DFT results

scandium tin phosphide (Sc<sub>3</sub>SnP<sub>2</sub>) [P6<sub>3</sub>/mmc] / HISS / near-Fermi-level density of states (DOS, window half-width ≈ 0.4 eV): 0.209 states/eV per atom / isotropic shear modulus μ (Hill approximation): 61.64 GPa / VRH-averaged elastic modulus E: 151.0 GPa / elastic stiffness coefficient c<sub>11</sub>: 162.1 GPa / elastic stiffness coefficient c<sub>12</sub>: 48.55 GPa / elastic stiffness coefficient c<sub>13</sub>: 57.43 GPa
Hf<sub>2</sub>CN [I4<sub>1</sub>/amd] / DFT (r2SCAN) / near-Fermi-level density of states (DOS, window half-width ≈ 0.4 eV): 0.201 states/eV per atom / energy relative to the Pmm2 ordering: -11.07 meV per atom
magnesium molybdenum fluoride (MgMoF<sub>6</sub>) [P-31c], (0001) in-plane biaxial strain of +0.8% / DFT (PBEsol) / near-Fermi-level density of states (DOS, window half-width ≈ 0.4 eV): 0.512 states/eV per atom / degree of spin polarisation around E<sub>F</sub>: 100 % / maximum site-projected spin moment: 1.247 μB / E<sub>strained</sub> − E<sub>unstrained</sub>: 0.310 meV per atom / direction-averaged in-plane stress σ<sub>ip</sub> (positive for tension): 0.348 GPa
Hf3Nb2Se9Te [P3m1] / rVV10 / near-Fermi-level density of states (DOS, window half-width ≈ 0.4 eV): 0.357 states/eV per atom
Mg-Ni-Al compound Mg<sub>5</sub>Ni<sub>6</sub>Al [Immm] / mBEEF / near-Fermi-level density of states (DOS, window half-width ≈ 0.4 eV): 0.504 states/eV per atom
Co-Ni-Ga compound CoNiGa<sub>2</sub> [P4mm] / rev-vdW-DF2 / near-Fermi-level density of states (DOS, window half-width ≈ 0.4 eV): 0.532 states/eV per atom
Pt<sub>2</sub>CoPdNi<sub>4</sub>Si<sub>4</sub> [Amm2], +1% (001) biaxial strain, out-of-plane dimension fixed / optB86b-vdW / near-Fermi-level density of states (DOS, window half-width ≈ 0.4 eV): 0.383 states/eV per atom
scandium aluminum gallium oxide (Sc<sub>6</sub>AlGaO) [P4/nmm] / DFT (r2SCAN) / near-Fermi-level density of states (DOS, window half-width ≈ 0.4 eV): 0.972 states/eV per atom / energy relative to the F-43m ordering: -0.045 meV per atom
Ga<sub>5</sub>BP<sub>4</sub>Sb<sub>2</sub> [P3m1] / DFT (PBEsol) / near-Fermi-level density of states (DOS, window half-width ≈ 0.4 eV): 0.158 states/eV per atom
Ni-Pt-Pd-Al compound Ni<sub>3</sub>PtPd<sub>3</sub>Al [C2/c] / BEEF-vdW / near-Fermi-level density of states (DOS, window half-width ≈ 0.4 eV): 1.083 states/eV per atom / degree of spin polarisation around E<sub>F</sub>: -33.64 % / maximum site-projected spin moment: 0.491 μB
Hf3Ta2CrN6 [P3m1] / SOGGA / near-Fermi-level density of states (DOS, window half-width ≈ 0.4 eV): 0.350 states/eV per atom / degree of spin polarisation around E<sub>F</sub>: 20.37 % / maximum site-projected spin moment: 2.000 μB
cobalt palladium antimonide (CoPd<sub>2</sub>Sb<sub>8</sub>) [P-1] / LDA (VWN) / near-Fermi-level density of states (DOS, window half-width ≈ 0.4 eV): 0.437 states/eV per atom
tantalum cobalt nickel silicide (Ta<sub>2</sub>Co<sub>3</sub>NiSi<sub>6</sub>) [R3m] / MS0 / near-Fermi-level density of states (DOS, window half-width ≈ 0.4 eV): 0.336 states/eV per atom
U-Ir-Sn compound UIrSn<sub>2</sub> [Immm] / DFT (PBEsol) / near-Fermi-level density of states (DOS, window half-width ≈ 0.4 eV): 1.876 states/eV per atom / degree of spin polarisation around E<sub>F</sub>: 76.53 % / maximum site-projected spin moment: 2.322 μB
La-Pd compound La<sub>2</sub>Pd [Pnma] / DFT (r2SCAN) / near-Fermi-level density of states (DOS, window half-width ≈ 0.4 eV): 1.004 states/eV per atom
CaCo3CuB [P6/mmm, hexagonal] / rMS-RPBEl / near-Fermi-level density of states (DOS, window half-width ≈ 0.4 eV): 0.725 states/eV per atom / degree of spin polarisation around E<sub>F</sub>: -52.68 % / maximum site-projected spin moment: 1.008 μB
niobium manganese telluride (Nb<sub>2</sub>MnTe<sub>4</sub>) [C2/m], spin-parallel state / DFT (r2SCAN) / near-Fermi-level density of states (DOS, window half-width ≈ 0.4 eV): 0.383 states/eV per atom / degree of spin polarisation around E<sub>F</sub>: 19.09 % / maximum site-projected spin moment: 4.267 μB
lanthanum yttrium oxide (LaY<sub>2</sub>O<sub>4</sub>) [Cmcm], (001) in-plane biaxial strain of -1.5% / DFT (PBEsol) (remark: doubtful: the average over energy may be far from the value at the Fermi level itself, and can even change the other way) / near-Fermi-level density of states (DOS, window half-width ≈ 0.4 eV): 0.218 states/eV per atom
ordered Ge<sub>0.875</sub>Si<sub>0.125</sub>C [R3m], under an applied pressure of 1.5 GPa / r²SCAN+rVV10 / near-Fermi-level density of states (DOS, window half-width ≈ 0.4 eV): 0.141 states/eV per atom
uranium copper silicide (UCu<sub>2</sub>Si<sub>2</sub>) [I4/mmm] / DFT (r2SCAN) / near-Fermi-level density of states (DOS, window half-width ≈ 0.4 eV): 0.564 states/eV per atom / maximum site-projected spin moment: 2.433 μB [experimental value: ordered moment = 2 μB (for U, neutron powder diffraction)]
Mn2C [Pnnm], spins up-up-down-down / DFT (PBEsol) / near-Fermi-level density of states (DOS, window half-width ≈ 0.4 eV): 1.329 states/eV per atom / maximum site-projected spin moment: 0.000 μB / ΔE vs. the calculation with initially parallel spins: 6.153 meV per Mn atom
molybdenum iridium nickel silicide (Mo<sub>2</sub>IrNiSi<sub>2</sub>) [F-43m] / TM / near-Fermi-level density of states (DOS, window half-width ≈ 0.4 eV): 0.954 states/eV per atom
Nb3W4Mo [I4/mmm], at 10 GPa / DFT (r2SCAN) / near-Fermi-level density of states (DOS, window half-width ≈ 0.4 eV): 0.482 states/eV per atom
gallium tin bismuth arsenide (Ga<sub>2</sub>Sn<sub>4</sub>BiAs) [Aem2], +3.6% (001) biaxial strain, out-of-plane dimension fixed / r²SCAN+SOC / near-Fermi-level density of states (DOS, window half-width ≈ 0.4 eV): 0.149 states/eV per atom
Mo<sub>3</sub>Ti<sub>2</sub>Se<sub>7</sub>Te<sub>3</sub> [P3m1] / vdW-DF2 / near-Fermi-level density of states (DOS, window half-width ≈ 0.4 eV): 0.571 states/eV per atom
CsCl-type MnRh, 120-degree spiral spin configuration / AM05 / near-Fermi-level density of states (DOS, window half-width ≈ 0.4 eV): 0.980 states/eV per atom / maximum site-projected spin moment: 3.429 μB / ΔE vs. the calculation with initially parallel spins: -5.809 meV per Mn atom [experimental value: MnRh (tetragonal CuAu (L1_0) type, P4/mmm): ordered moment = 2.3 μB (for Mn, 77 K, neutron diffraction)]
Sn3C4 [C2/m] / DFT (PBEsol) / near-Fermi-level density of states (DOS, window half-width ≈ 0.4 eV): 0.089 states/eV per atom
Co-Rh-Ni-Al compound Co<sub>4</sub>RhNiAl<sub>6</sub> [Imm2], uniaxial [001] strain of +1%, laterally clamped / HSE12s / near-Fermi-level density of states (DOS, window half-width ≈ 0.4 eV): 0.286 states/eV per atom / degree of spin polarisation around E<sub>F</sub>: -21.63 % / maximum site-projected spin moment: 1.665 μB
Pb3TaHf2O9 [P-3m1] / hybrid DFT (HSE06) / near-Fermi-level density of states (DOS, window half-width ≈ 0.4 eV): 0.274 states/eV per atom
Ba5Ga6 [P-6m2], on the lattice of Ba5Al6 / TPSS / near-Fermi-level density of states (DOS, window half-width ≈ 0.4 eV): 0.630 states/eV per atom
Sc-Ir-Rh-Ga compound Sc<sub>3</sub>IrRhGa [I4/mmm] / DFT (r2SCAN) / near-Fermi-level density of states (DOS, window half-width ≈ 0.4 eV): 0.418 states/eV per atom
Mo2CrRuN4 [P3m1], P3m1 order with 4% unlike pairs / r²SCAN+rVV10 / near-Fermi-level density of states (DOS, window half-width ≈ 0.4 eV): 0.577 states/eV per atom / relative energy vs. the P-3m1 ordering with 18% heteroatomic pairs: 18.95 meV per atom